Ga3PdCa3Ge2 in P-62m, No. 189 (under biaxial strain of +3% in the (0001) plane, other dimensions fixed) was studied in DFT-PBEsol, where its DOS near E_F (about ±0.2 eV) equals 0.316 states/eV per atom, its E(ε) − E(0) equals 14.38 meV atom⁻¹ and its mean in-plane stress σ_∥ (positive = tensile) equals 3.924 GPa.
cubic VBaO3 (-1.5% uniaxial strain parallel to [111]) was studied in LAK, where its DOS near E_F (about ±0.2 eV) equals 0.294 states/eV per atom and its spin polarisation near the Fermi level equals 99.78 %.
Al4FeMn3 in P4/mmm, No. 123 (-1.5% uniaxial strain parallel to [001]) was studied in DFT-PBEsol, where its DOS near E_F (about ±0.2 eV) equals 0.768 states/eV per atom, its spin polarisation near the Fermi level equals -64.22 %, its highest spin magnetic moment among all atomic sites equals 2.010 Bohr magnetons, its magnetocrystalline anisotropy energy (positive for an easy axis) equals 0.105 meV atom⁻¹, its magnetocrystalline anisotropy constant K (K > 0 for an easy axis) equals 1.385 MJ/m³ and its local orbital moment on the most magnetic species equals 0.046 Bohr magnetons.
Within DFT-HSE06, Sn2Os2Pu in I4/mmm, No. 139 (remark: doubtful: it relaxed to a cell whose proportions differ from the given one's by over 8%) is found to have a DOS near E_F (about ±0.2 eV) of 0.428 states/eV per atom, a spin polarisation near the Fermi level of 7.67 % and a highest spin magnetic moment among all atomic sites of 5.097 Bohr magnetons.
Within DFT-HSE06, Nb3Si2 in P4/mbm, No. 127 is found to have a DOS near E_F (about ±0.2 eV) of 0.536 states/eV per atom, a polycrystalline shear modulus in the Voigt-Reuss-Hill approximation of 125.5 GPa, a Hill-averaged Young's modulus of 314.3 GPa, an elastic stiffness coefficient c11 of 369.1 GPa, an elastic stiffness coefficient c12 of 163.6 GPa and an elastic stiffness coefficient c13 of 128.1 GPa.
Within DFT-HSE06, PdCoY2C in P4/mmm, No. 123 (under biaxial strain of +2% in the (001) plane, other dimensions fixed) is found to have a DOS near E_F (about ±0.2 eV) of 0.339 states/eV per atom.
W2Mo2CrN5 in P3m1 (-0.75% uniaxial strain along [0001]) was studied in DFT (LDA), where its DOS near E_F (about ±0.2 eV) equals 0.638 states/eV per atom.
WP2 in Cmc21, No. 36 (applied [100]–[001] shear of +1.2%) was studied in DFT-r2SCAN, where its DOS near E_F (about ±0.2 eV) equals 0.167 states/eV per atom, its E(ε) − E(0) equals 1.097 meV atom⁻¹ and its shear stress equals 1.974 GPa.
Within HISS, Co3MoW2 in Pmm2, No. 25 (under biaxial strain of +2.4% in the (010) plane, other dimensions fixed) (remark: doubtful: the k-mesh, or the interpolation on it, may be too coarse) is found to have a DOS near E_F (about ±0.2 eV) of 0.649 states/eV per atom.
Al5Ir2Ta in I4/mmm, No. 139 was studied in DFT-HSE06, where its DOS near E_F (about ±0.2 eV) equals 0.087 states/eV per atom, its polycrystalline shear modulus in the Voigt-Reuss-Hill approximation equals 112.0 GPa, its Hill-averaged Young's modulus equals 276.8 GPa, its elastic stiffness coefficient c11 equals 330.8 GPa, its elastic stiffness coefficient c12 equals 113.1 GPa and its elastic stiffness coefficient c13 equals 103.9 GPa.
MoVPtS6 in Cm, No. 8 (under 4 GPa pressure) was studied in mBEEF, where its DOS near E_F (about ±0.2 eV) equals 0.320 states/eV per atom.
CuRu3La4 in Pmm2, No. 25 was studied in optB88-vdW, where its DOS near E_F (about ±0.2 eV) equals 0.539 states/eV per atom.
Fe3MnLa2As4 in P-4m2, No. 115 was studied in SOGGA (remark: not the ground state), where its DOS near E_F (about ±0.2 eV) equals 0.990 states/eV per atom, its spin polarisation near the Fermi level equals 1.58 % and its highest spin magnetic moment among all atomic sites equals 3.421 Bohr magnetons.
HfPd4Zn in F-43m was studied in DFT-HSE06, where its DOS near E_F (about ±0.2 eV) equals 0.421 states/eV per atom.
Ag4Pt3Sr2 in Fmmm, No. 69 was studied in DFT (LDA), where its DOS near E_F (about ±0.2 eV) equals 0.318 states/eV per atom.
Ni5Ir in C2/m, No. 12 (+1.6% uniaxial strain parallel to [001]) was studied in MS-PBEl, where its DOS near E_F (about ±0.2 eV) equals 1.236 states/eV per atom, its spin polarisation near the Fermi level equals -47.47 % and its highest spin magnetic moment among all atomic sites equals 0.828 Bohr magnetons.
Zr7Te in Fm-3m, No. 225 was studied in BEEF-vdW, where its DOS near E_F (about ±0.2 eV) equals 1.176 states/eV per atom.
Within AM05, MgIn2N in P63/mmc (remark: doubtful) is found to have a DOS near E_F (about ±0.2 eV) of 0.226 states/eV per atom.
Al2NiRu2 in I4mm, No. 107 was studied in DFT-r2SCAN, where its DOS near E_F (about ±0.2 eV) equals 0.977 states/eV per atom.
ZrCo3Ge2Si2 in Pm was studied in DFT-PBEsol, where its DOS near E_F (about ±0.2 eV) equals 0.687 states/eV per atom, its polycrystalline shear modulus in the Voigt-Reuss-Hill approximation equals 52.00 GPa, its Hill-averaged Young's modulus equals 140.8 GPa, its Hill-averaged Poisson ratio equals 0.354, its polycrystalline longitudinal elastic wave velocity v_l equals 5.631 km s⁻¹ and its polycrystalline shear wave velocity equals 2.678 km s⁻¹.
Within OFR2, B8 AlAs (-1% uniaxial strain parallel to [0001]) is found to have a DOS near E_F (about ±0.2 eV) of 0.168 states/eV per atom, an avg. Fermi velocity v_F of 7.010 10⁵ m/s, an E(ε) − E(0) of 0.659 meV atom⁻¹ and an applied uniaxial stress (σ > 0 for tension) of -1.117 GPa.
Experimentally, Co4N (Pm-3m) has an ordered moment of 1.48 μB (film, for Co, 300 K, XMCD). Within PBEsol+SOC, Co4N in Pm-3m is found to have a DOS near E_F (about ±0.2 eV) of 1.359 states/eV per atom, a highest spin magnetic moment among all atomic sites of 1.902 Bohr magnetons and a magnitude of the largest atomic orbital magnetic moment of 0.147 Bohr magnetons.
Within rSCAN, ordered Cu3Si0.5Ge0.5 in Pmm2, No. 25 (-2% uniaxial strain parallel to [100]) is found to have a DOS near E_F (about ±0.2 eV) of 0.264 states/eV per atom.
Within TM, Bi2FeTa6 in P-62m, No. 189 is found to have a DOS near E_F (about ±0.2 eV) of 0.648 states/eV per atom.